Compound; Space group; Case; Method; Remark; Result; measured
FePdRhGe; #216; -; SevenNet-0 (machine-learned potential); without LO-TO splitting; maximum zone-center phonon frequency (no LO-TO splitting) 193 cm⁻¹; -
LiTlCl2; #63; (010) biaxial strain, ε = -3%; DFT (PBEsol); without LO-TO splitting; maximum zone-center phonon frequency (no LO-TO splitting) 391 cm⁻¹; -
InAlP2; #115; (110) plane strained biaxially by +1.5%, remaining dimensions unchanged; DD-RSH-CAM; -; theoretical E_g^dir 2.214 eV; In0.5Al0.5P (zincblende random alloy, F-43m): smallest direct gap 2.6 eV (film, low-temperature optical absorption)
NbTi3C2Si2; #25; -; hybrid DFT (HSE06); -; enthalpy of formation -0.33 eV atom⁻¹; -
PtInF6; #12; -; rVV10; doubtful: the average over energy may be far from the value at the Fermi level itself, and can even change the other way; density of electronic states g(E) within roughly 0.2 eV on either side of the Fermi level 0.592 states/eV per atom; -
Zn2Ge2P3Bi; C2; -; hybrid DFT (HSE06); -; "theoretical E_g^dir 1.170 eV; directionally averaged hole effective mass (harmonic mean) 0.239 mₑ"; -
GaAl4BAs6; #8; -; DFT (r2SCAN); -; enthalpy of formation -0.41 eV atom⁻¹; -
CsTlCu2Br3Cl; #1; (001) biaxial strain, ε = -2.4%; r2SCAN+D4; -; "mean electronic dielectric constant ε_∞ 3.484; mean long-wavelength refractive index 1.867"; -
CoCN2; P63/mmc; -2% biaxial strain in the (0001) plane; DFT (r2SCAN); -; volume per atom 8.6 Å³ per atom; -
BiSbTe3; #12; -; DFT-LDA; -; volume per atom 33.1 Å³ per atom; -
ZrVAs; Fmmm; -; DFT-LDA; -; density of electronic states g(E) within roughly 0.4 eV on either side of the Fermi level 0.663 states/eV per atom; -
SiGe; P4322; +2.4% uniaxial strain along [001], other dimensions held; hybrid DFT (HSE06); -; theoretical E_g 0.99 eV; Si0.5Ge0.5 (alloy, amorphous): optical gap 1.45 eV (film, hydrogenated a-Si,Ge:H, about 50 at.% Ge, glow discharge, Tauc plot)
CsRbCaF4; I4mm; -; PET-MAD-S 1.6 (machine-learned potential); -; volume per atom 20.6 Å³ per atom; -
zinc-blende mercury(II) selenide; #216; -0.5% axial strain in the [111] direction; r2SCAN+rVV10; -; volume per atom 29.2 Å³ per atom; unstrained HgSe (F-43m): volume 28.07 Å³/atom (diffraction)
Ca3HgZn2Te6; P3m1; -; hybrid DFT (HSE06); -; theoretical E_g^dir 1.341 eV; -
CsNa2LaI6; #146; -; DFT (PBEsol); -; enthalpy of formation -1.59 eV atom⁻¹; -